{"compound": "C2H5N7O4", "space_group": "P21/c, #14", "system": "at 1 GPa", "method": "DD-PBE0", "computed E_g [eV]": 4.57}
{"compound": "NbAlF8", "space_group": "Amm2, #38", "method": "HSE06+D3", "computed E_g [eV]": 6.46}
{"compound": "Tl3AsSe3", "space_group": "R3m, #160", "system": "+0.75% uniaxial strain along [1-100]", "method": "HSE06@PBE", "computed E_g [eV]": 0.75, "experiment": "unstrained Tl3AsSe3 (R3m): band gap 1.3 eV"}
{"compound": "SnO2", "space_group": "Fd-3m, #227", "system": "-3.6% uniaxial strain along [110], other dimensions held", "method": "BLYP", "computed E_g [eV]": 1.44, "experiment": "unstrained SnO2 (rutile, P42/mnm): band gap 3.54 eV (298 K, direct)"}
{"compound": "LaSr5N4", "space_group": "C2/m, #12", "system": "+1% biaxial strain in the (100) plane, other dimensions held", "method": "DFT (PBEsol)", "computed E_g [eV]": 0.00}
{"compound": "ZnGeN2", "space_group": "R3m, #160", "method": "hybrid DFT (HSE06)", "computed E_g [eV]": 0.51, "experiment": "ZnGeN2 (Pna21): band gap 3.42 eV (powder)"}
{"compound": "Hg4Cd2S3Se3", "space_group": "P3m1, #156", "method": "hybrid DFT (HSE06)", "computed E_g [eV]": 0.37}
{"compound": "Ag2CuFr3P2", "space_group": "C2/m, #12", "method": "hybrid DFT (HSE06)", "computed E_g [eV]": 1.84}
{"compound": "C6H10N22O4", "space_group": "P-1, #2", "system": "at 3 GPa", "method": "HSE12s", "computed E_g [eV]": 3.72}
{"compound": "CuRuMo", "space_group": "I4mm, #107", "method": "hybrid DFT (HSE06)", "computed E_g [eV]": 0.00}
{"compound": "WGaInO6", "space_group": "P-31c, #163", "system": "-0.5% uniaxial strain along [0001]", "method": "hybrid DFT (HSE06)", "computed E_g [eV]": 4.12}
{"compound": "Os6WNb", "space_group": "P-3m1, #164", "method": "DFT (PBEsol)", "computed E_g [eV]": 0.00}